formula; symmetry; case; theory; remark; result; expt.
stannite Cu2HgGeS4; I-42m; -; r2SCAN meta-GGA; -; average volume per atom 19.9 Å³ per atom; volume = 19.84 Å³/atom (diffraction)
3C-BaRuO3; -; pressure: 2 GPa; PET-OMat-S (machine-learned potential); -; average volume per atom 13.1 Å³ per atom; BaRuO3 (R-3m) at ambient pressure: volume = 13.78 Å³/atom (diffraction)
Fe5CoPtNi; P4/mmm; -; DFT (PBEsol); -; magnetic moment 1.91 μ_B/atom; -
Cu2ZnHfS4; I-4; ε_[110] = +2%, uniaxial; DFT (PBEsol); -; average volume per atom 19.3 Å³ per atom; -
epsilon-Bi2O3; -; -; r2SCAN meta-GGA; -; average volume per atom 17.9 Å³ per atom; volume = 17.62 Å³/atom (293 K, diffraction)
Ge2Bi2Te5; R3m; +1% (0001) biaxial strain; rev-vdW-DF2; -; "energy relative to the unstrained structure 1.307 meV/atom; mean in-plane stress σ_∥ (positive = tensile) 0.683 GPa"; -
CaPbZr2O6; P4mm; -; SevenNet-0 (machine-learned potential); -; ΔH_f -2.81 eV/atom; -
ordered CdSe0.5Te0.5; R3m; +3% (0001) biaxial strain; DFT (PBEsol); -; theoretical E_g^dir 0.282 eV; -
BaZrPCl; R3m; -; PET-OMat-S (machine-learned potential); -; "c44 20.29 GPa; polycrystalline Poisson's ratio ν (Hill average) 0.302; v_L (polycrystal) 3.814 km s⁻¹; polycrystalline transverse sound velocity 2.032 km s⁻¹; elastic-constant Debye temperature T_D 228.7 K"; -
2H-AlN; -; +1.6% (10-10) biaxial strain; PBE+D3(BJ); -; theoretical E_g^dir 4.103 eV; unstrained AlN (hexagonal, P63mc): band gap = 6.0 eV
Pb7Bi4Se13; C2/m; ε_[100] = +1%, uniaxial; DFT (PBEsol); -; "largest Se–ligand distance in the first coordination shell 3.586 angstrom; ⟨ε_⊥⟩ -0.362 %"; -
HfCoPt6; P4/mmm; -; DFT (PBEsol); -; average volume per atom 15.0 Å³ per atom; -
InB5P6; Amm2; -; PET-OMAD-S (machine-learned potential); doubtful: it includes the strain energy of another functional's geometry; ΔH_f 0.30 eV/atom; -
ordered PbS0.25Se0.5Te0.25; P3m1; fixed Hg4SSe2Te cell; DFT (PBEsol); -; "avg. NN distance r_NN 2.752 angstrom; Pb-site bond length averaged over the 4 nearest neighbours 2.790 angstrom"; -
ScGaAl2S6; R3; -; r2SCAN meta-GGA; -; effective mass of electrons 0.53 mₑ; -
Hg2SnF6; P-31m; -; DFT (PBE); -; bulk modulus B 52 GPa; -
KAg2BN2; I4/mmm; -; PET-OMat-S (machine-learned potential); without LO-TO splitting; highest optical phonon frequency at Γ 1617 cm^-1; -
ordered ZnS0.5Se0.5; P3m1; -; PET-MAD-S 1.6 (machine-learned potential); -; average volume per atom 21.1 Å³ per atom; -
ordered W0.5Mo0.5S1.5Se0.5; Cm; -3% (100) biaxial strain; HSE06@PBE; -; theoretical energy band gap 1.35 eV; -
wurtzite Si0.5Ge0.5; P63mc; +3.6% (0001) biaxial strain; MACE-MPA-0 (machine-learned potential); -; lowest zone-centre optic mode frequency (negative when imaginary) 91.01 cm^-1; -
TiMo; Pm-3m; -; r2SCAN meta-GGA; doubtful: it includes the strain energy of another functional's geometry; energy difference ΔE with respect to the Cmme phase -3.87 meV/atom; -
Ag2Cu3NiSn2; Pm; (100) biaxial strain, ε_∥ = +3%, ε_⊥ = 0; PET-OMat-S (machine-learned potential); -; "energy relative to the unstrained structure 17.05 meV/atom; mean in-plane stress σ_∥ (positive = tensile) 5.272 GPa"; -
HgBr2; -; sheet; r2SCAN meta-GGA; -; "avg. NN distance r_NN 2.659 angstrom; thickness between the outermost atoms 3.326 angstrom; a-axis lattice constant 4.150 angstrom; Br-site bond length averaged over the 2 nearest neighbours 2.659 angstrom"; -
Sn2SiC; Cm; -; r2SCAN meta-GGA; doubtful: the k-mesh, or the interpolation on it, may be too coarse; density of states N(E) averaged over approximately E_F ± 0.2 eV 0.274 states/eV per atom; -
CuAlNF; P3m1; -; BLYP; -; average volume per atom 12.5 Å³ per atom; -
Ba2LaTaO6; R-3; -; WC; -; theoretical E_g^dir 3.689 eV; -
natrite (Na2CO3); -; -; DFT (PBEsol); -; effective mass of electrons 0.61 mₑ; -
brownmillerite Sr2In2O5; -; -; HSE06@PBE; -; theoretical E_g^dir 2.193 eV; -
LaCuOSe; P4/nmm; -; MACE-MPA-0+D3(BJ) (machine-learned potential); -; average volume per atom 17.6 Å³ per atom; volume = 18.19 Å³/atom (diffraction)
Ba2SrSn3O9; P4/mmm; -; DFT (PBE); -; average volume per atom 14.3 Å³ per atom; -
Ge2VSbTe5; P3m1; +1.6% (0001) biaxial strain; rev-vdW-DF2; -; "a-axis lattice constant 4.226 angstrom; lattice parameter c 16.44 angstrom; density 6.241 g/cm3; avg. NN distance r_NN 2.894 angstrom; shortest Te–X distance (X in the first shell) 2.774 angstrom; largest Te–ligand distance in the first coordination shell 3.101 angstrom"; -
LiRhIn2; Fm-3m; -; DFT (PBE); -; "c44 62.83 GPa; polycrystalline Poisson's ratio ν (Hill average) 0.322; v_L (polycrystal) 4.144 km s⁻¹; polycrystalline transverse sound velocity 2.125 km s⁻¹; elastic-constant Debye temperature T_D 273.7 K"; -